Calculated properties

a learned potential, harmonic, on a structure that the potential relaxed and DFT didn't gives CsTlSnBr6 (space group #216) (element: Tl) a frequency of the softest zone-centre optic mode with a machine-learning interatomic potential (negative when imaginary) of 7 1/cm, a highest zone-centre mode wavenumber from an ML force field neglecting LO/TO splitting of 224 1/cm, a lowest vibrational wavenumber among modes that double the unit cell (machine-learned force field, negative when imaginary) of 10 1/cm, a MLIP minimum phonon frequency ω<sub>min</sub> (negative if imaginary, otherwise 0) of 0 1/cm, a maximum phonon frequency (machine-learning potential) of 243 1/cm and an average phonon frequency from a machine-learning interatomic potential of 93 1/cm. r²SCAN gives LaNiF7 (space group P-1) a crystal density of 5.36 g/cm^3 and an E<sub>coh</sub> of 4.57 eV per atom. r²SCAN gives MgFeInS<sub>4</sub> (magnesium iron indium sulfide) (space group Imma) a formation energy of -0.9 eV per atom. r2SCAN+rVV10 predicts that AgFeCl<sub>3</sub> (silver iron chloride) (space group C222<sub>1</sub>) has a magnetic moment of 0.0 μB/atom. r²SCAN gives Ti<sub>2</sub>Cd<sub>5</sub>Zn<sub>2</sub>B<sub>2</sub> (titanium cadmium zinc boride) (space group P-6m2) a shear modulus of 48 GPa and a Young's modulus of 121 GPa. PBE gives C1b MnAuSb an average volume per atom of 22 Å³/atom. Measurements on MnAuSb (F-43m) find a volume of 21.58 Å³/atom (diffraction). PBE gives Mo<sub>2</sub>PtB<sub>2</sub> (molybdenum platinum boride) (space group Immm) a magnetic moment of 0.0 μB/atom. r2SCAN+U gives Lu4CuFe2O12 (space group C2) a site magnetic moment (max.) of 4.04 Bohr magnetons, a spontaneous magnetization of 0.00 T and an energy gain of the FM state over the most stable alternative spin configuration of -20 meV per magnetic atom. HSE06 gives ScSbO<sub>4</sub> (space group I-4) a magnetic moment of 0.0 μB/atom. rev-vdW-DF2 predicts that Na<sub>2</sub>PdS<sub>2</sub> (sodium palladium sulfide) (space group Cmc2<sub>1</sub>) has a magnetic moment of 0.0 μB/atom. PET-OMat, harmonic, on a structure that the potential relaxed and DFT didn't gives Cs<sub>3</sub>NiO<sub>2</sub>(O<sub>2</sub>)<sub>2</sub> (space group C2/c) a frequency of the softest zone-centre optic mode with a machine-learning interatomic potential (negative when imaginary) of 25 1/cm, a highest zone-centre mode wavenumber from an ML force field neglecting LO/TO splitting of 1161 1/cm, a lowest vibrational wavenumber among modes that double the unit cell (machine-learned force field, negative when imaginary) of -10 1/cm and a maximum phonon frequency (machine-learning potential) of 1161 1/cm. PBE gives Li<sub>4</sub>Sm<sub>3</sub>Ge<sub>4</sub> (lithium samarium germanide) (space group Immm) a formation energy of -0.7 eV per atom. HSEsol predicts that Cu<sub>2</sub>Mg<sub>2</sub>Se<sub>2</sub>S (space group P3m1) has a computed band-gap energy of 1.9 eV. r²SCAN predicts that NbMoB (niobium molybdenum boride) (space group Cmcm) has an average volume per atom of 13 Å³/atom. r2SCAN+rVV10 predicts that K<sub>3</sub>SiCl<sub>6</sub> (space group P-1) has a computed band-gap energy of 4.5 eV. r²SCAN gives Ni2ZnB (space group Amm2) a magnetic moment of 0.0 μB/atom. r²SCAN gives U<sub>4</sub>ZrN<sub>5</sub> (uranium zirconium nitride) (space group I4/m) (remark: the magnetic order is undecided) a magnetic moment of 0.0 μB/atom. r²SCAN gives Mn<sub>2</sub>Zn<sub>4</sub>As<sub>2</sub>Te<sub>3</sub> (space group I-4m2) a formation energy of -0.5 eV per atom. r²SCAN gives Sr<sub>6</sub>CoInSi (strontium cobalt indium silicide) (space group Immm) a magnetic moment of 0.3 μB/atom. r2SCAN+rVV10 gives La2O2Te (space group I4/mmm) an average volume per atom of 22 Å³/atom. Measurements on it find a volume of 22.26 Å³/atom (diffraction). r2SCAN+U gives calcium chromite (space group P2/c) a magnetic moment of 0.0 μB/atom. r²SCAN predicts that NaLa<sub>2</sub>Cu<sub>3</sub>P<sub>3</sub> (sodium lanthanum copper phosphide) (space group P6<sub>3</sub>/mmc) has a crystal density of 5.53 g/cm^3, a formation energy ΔE<sub>cp</sub> relative to the most competing phases of 41 meV atom⁻¹, an E<sub>coh</sub> of 4.34 eV per atom and a Fermi-level density of states of 0.26 per eV per atom. r²SCAN predicts that intermetallic Li<sub>3</sub>RhIn<sub>2</sub> (space group P-3m1) has a magnetic moment of 0.0 μB/atom. HSE06 predicts that K<sub>6</sub>Na<sub>5</sub>Al<sub>3</sub>H<sub>18</sub> (potassium sodium aluminum hydride) (space group Cmmm) has a computed band-gap energy of 1.0 eV.